Computed values

[r²SCAN+D3(BJ)] CaIn2S4 (R3m, #160): V/N = 25.3 Å³ per atom [measured: CaIn2S4 (Fd-3m): volume = 22.33 Å³/atom (diffraction)]
[r²SCAN] CuInGa4Se8 (P-42m): V/N = 24.7 Å³ per atom
[HSE06] AgGaS2 (P3m1, #156): V/N = 19.0 Å³ per atom [measured: AgGaS2 (I-42d): volume = 21.15 Å³/atom (diffraction)]
[GGA-PBEsol] SnMnO4 (P21/c): V/N = 10.6 Å³ per atom
[GGA-PBEsol] BaLa2MnS5 (I4/mcm), spins ferromagnetic: V/N = 23.3 Å³ per atom [measured: BaLa2MnS5 (I4/mcm): volume = 24.61 Å³/atom (diffraction)]
[GGA-PBEsol] Ag3VSe4 (P-42m): V/N = 23.5 Å³ per atom
[r²SCAN] La2SbSe (Fd-3m, #227), (001) in-plane biaxial strain of +2.4%: V/N = 33.1 Å³ per atom
[LDA] CoPd3 (Cmmm, #65): V/N = 13.3 Å³ per atom
[HSE06] Cu3TaS3Te (R3m, #160), -1% uniaxial strain parallel to [1-100]: V/N = 22.7 Å³ per atom
[EAM (force field)] Cu5Ni3 (Cmmm): V/N = 11.5 Å³ per atom
[HSE06+D3(BJ)] C2N4O4S3 (C2/c), at 3 GPa: V/N = 13.1 Å³ per atom [measured: C2N4O4S3 (C2/c) at ambient pressure: volume = 15.61 Å³/atom (293 K, diffraction)]
[PET-OMAD-S (machine-learned potential)] Zr2Ir2GaAl (P-6m2): V/N = 16.6 Å³ per atom
[LDA] MgZn3SSe3 (P3m1, #156): V/N = 21.8 Å³ per atom
[GGA-PBEsol] V3Cr5 (Im-3m, #229): V/N = 11.7 Å³ per atom
[GGA-PBEsol] Sr2Ti3O8 (C2/m): V/N = 13.2 Å³ per atom
[GGA-PBEsol] Sr8SnPbO12 (R-3, #148), -2% uniaxial strain parallel to [11-20]: V/N = 15.4 Å³ per atom
[r²SCAN] LaNiSn (P-62m, #189): V/N = 22.1 Å³ per atom
[PET-OMat-S (machine-learned potential)] ScIn3C3 (P63/mmc, #194): V/N = 15.8 Å³ per atom
[MACE-MPA-0 (machine-learned potential)] V2NiAl2B2 (Cmmm, #65), (001) in-plane biaxial strain of -3%: V/N = 10.5 Å³ per atom
[PET-OMat-S (machine-learned potential)] HfMn2Al5 (I4/mmm, #139): V/N = 15.2 Å³ per atom
[r²SCAN] ScNi4Cu (F-43m, #216): V/N = 12.3 Å³ per atom
[PET-OMat-S (machine-learned potential)] Mg2Cd2SSe2Te (Amm2, #38): V/N = 29.0 Å³ per atom
[PET-OMat-S (machine-learned potential)] RbNiO6I (P312), at 3 GPa: V/N = 15.0 Å³ per atom
[HISS+SOC] RuAuNi4Si6 (Pmm2): V/N = 12.2 Å³ per atom